Computed values

Formula & Symmetry & Functional & Remark & Calculated band gap [eV] & experiment \\
\hline
CuAsO$_3$ & R$\bar{3}$ & HSE06 & - & 0.82 & - \\
AuTh4Se3 & I4/mmm & r2SCAN+rVV10 & - & 0.00 & - \\
Mg4ZnSe5 & Cmc21 & G0W0 with spin-orbit coupling & - & 4.02 & - \\
1T-TaSe$_2$ & - & r2SCAN+rVV10 & - & 0.00 & TaSe2 (P63/mmc): band gap = 0 eV (a metal, no gap) \\
BaBS$_3$ & P2$_1$/c & DD-RSH-CAM with spin-orbit coupling & - & 4.72 & - \\
Cd$_2$ZnS$_3$ & Cmc2$_1$ & HSE06 & - & 2.48 & - \\
Bi$_2$Mg$_4$O$_9$ & P$\bar{3}$c1 & an optimally tuned hybrid with spin-orbit coupling & - & 3.46 & - \\
ordered Mg$_{0.75}$Cd$_{0.25}$S & Pmn2$_1$ & G0W0 with spin-orbit coupling & - & 4.65 & - \\
Mg$_2$VN$_3$ & Cmc2$_1$ & HSE06 & - & 3.17 & - \\
K2NiF4-type Ba$_2$ZrS$_4$ & - & DD-r2SCANH with spin-orbit coupling & - & 1.79 & - \\
GaSiO$_3$ & P2$_1$ & HSE06 & - & 1.37 & - \\
HfSn$_2$ & P6$_2$22 & r2SCAN & - & 0.00 & - \\
orthorhombic GeS & Pnma & HSE06 with spin-orbit coupling & - & 1.68 & band gap = 1.65 eV (orthorhombic, direct) \\
CdZnTe2 & I-42d & G0W0 with spin-orbit coupling & - & 1.79 & - \\
ordered CaSn$_{0.5}$Si$_{0.5}$As$_2$ & I$\bar{4}$ & HSEsol & - & 1.57 & - \\
Mg$_2$CdTeSe$_2$ & Cmc2$_1$ & HSE06 & - & 2.82 & - \\
In$_2$ZrSe$_3$ & P2$_1$/m & r2SCAN+rVV10 & - & 0.24 & - \\
SrRu2O6 & P-31m & HSE06 & - & 2.35 & band gap = 0.4 eV (single crystal, 10 K, Ru L3 RIXS) \\
ordered Mg$_{0.8}$Zn$_{0.2}$O & C2/m & HSE06 & - & 5.46 & - \\
ordered Ba$_{0.5}$Ca$_{0.5}$TiO$_3$ & I4mm & r2SCANh & - & 3.33 & - \\
PbPd3O6 & Cmmm & HSE06 & - & 0.00 & - \\
Bi$_3$InO$_6$ & R$\bar{3}$ & HSE06 & - & 3.38 & - \\
HoFeCo & Imma & r2SCAN+rVV10 & 4f levels left out & 0.00 & - \\
ordered MoSe$_{0.5}$S$_{1.5}$ & P3m1 & HSE06 & - & 1.17 & MoSe0.5S1.5 (alloy, P63/mmc): optical gap = 1.79 eV (1 layer, photoluminescence) \\